{"compound": "tetragonal Ba₂GaNbO₆", "space_group": "P4/mmm", "method": "HSE06", "computed minimum direct band gap [eV]": 2.556}
{"compound": "Co5CuTi6", "space_group": "Cmmm", "system": "-1% biaxial strain in the (100) plane", "method": "MACE-MPA-0 (machine-learned potential)", "strain energy per atom [meV per atom]": 1.696, "⟨σ_∥⟩ (tension positive) [GPa]": -2.066}
{"compound": "tetragonal KInSe₂", "space_group": "I4̄2d", "method": "HSE06", "computed energy gap [eV]": 2.4, "lab value": "KInSe2 (C2/c): band gap 2.71 eV (film, UV/visible spectroscopy)"}
{"compound": "Ag2UF8", "space_group": "I4/mmm", "method": "LAK", "remark": "doubtful", "electron effective mass m* [m₀]": 4.83}
{"compound": "cubic perovskite GeTiO₃", "method": "mBJ", "lowest photon energy hν with α ≥ 10 μm⁻¹ [eV]": 3.608, "reflectance (589 nm) [%]": 23.73, "refractive index n (λ = 589 nm)": 2.900, "optical extinction coefficient at a wavelength of 589 nm": 0.000, "refractive index n (λ = 193 nm)": 1.831, "optical extinction coefficient at a wavelength of 193 nm": 2.272}
{"compound": "coesite (SiO₂)", "system": "ε_biax = +2% in the (100) plane, all other strains zero", "method": "PBEsol", "directional harmonic mean hole mass ⟨1/m_h*⟩⁻¹ [m₀]": 3.186, "median of the energy distribution of optical transitions [eV]": 12.71, "strain energy per atom [meV per atom]": 5.672, "⟨σ_∥⟩ (tension positive) [GPa]": 4.394}
{"compound": "A15 Cr₃Ru", "method": "WC", "remark": "doubtful: the average over energy may be far from the value at the Fermi level itself, and can even change the other way", "D(E) averaged from about 0.2 eV below to about 0.2 eV above E_F [states/eV per atom]": 1.460}
{"compound": "tetragonal Ba₂MnO₄", "space_group": "I4/mmm", "method": "r2SCAN", "magnetization M [μB per atom]": 0.0}